With PBE+D3(BJ), we obtain for 3R-MoSSe (R3m) (-3% biaxial strain in the (0001) plane, other dimensions held) a calculated band-gap energy of 0.7 eV. Experiment gives MoSSe (P3m1) an optical gap of 1.68 eV (film, 1 layer, photoluminescence).
With SevenNet-l3i5 (machine-learned potential), we obtain for SrTl (Pm-3m) an aggregate compressional wave velocity VP of 2.307 km s⁻¹, a shear sound speed (polycrystalline) of 1.103 km s⁻¹ and a Debye temperature from elastic constants of 113.1 K.
With optB88-vdW, we obtain for TiNbN2 (P-6m2) a V/N of 10 Å^3/atom.
Calculations on B2 W0.5Mo0.5 (Pm-3m) (under uniaxial strain of -1.5% in the [111] direction) with PBE yield a near-Fermi-level density of states (DOS, window half-width ≈ 0.2 eV) of 0.532 states/eV per atom, an elastic strain energy of 3.848 meV per atom and a uniaxial normal stress (compression negative) of -5.279 GPa.
Calculations on ordered Si0.5Ge0.25Sn0.25 (P-4m2) with GFN1-xTB (tight binding) (remark: without LO-TO splitting) yield a highest Γ-point phonon frequency of 351 cm-1.
Calculations on In2PBr (P-6m2) with LDA yield a heat of formation of -0.2 eV/atom.
With r2SCAN, we obtain for CsCu4Se3 (P4/mmm) an electronic density of states at the Fermi level N(EF) of 0.360 states/eV per atom.
Calculations on Li2TiWO6 (R3) with PBEsol (remark: doubtful: it includes the strain energy of another functional's geometry) yield a heat of formation of -2.5 eV/atom.
Calculations on Mg2SnSiO6 (R3) with PBE0@PBE yield a calculated band-gap energy of 5.8 eV.
With MACE-MPA-0 (machine-learned potential), we obtain for LuYAl2O6 (P4/mmm) a bulk modulus of 197 GPa.
Calculations on Sn4Ge4SeTe7 (Cm) (-2.25% (100) biaxial strain, out-of-plane dimension fixed) with r2SCAN yield a mean nearest-neighbour (NN) spacing of 2.815 Å, a shortest Se nearest-neighbour distance of 2.580 Å and a first-shell Se bond distance (max.) of 3.273 Å.
Calculations on IrMn3N (Pm-3m) with PBEsol (remark: doubtful) yield a near-Fermi-level density of states (DOS, window half-width ≈ 0.2 eV) of 1.280 states/eV per atom.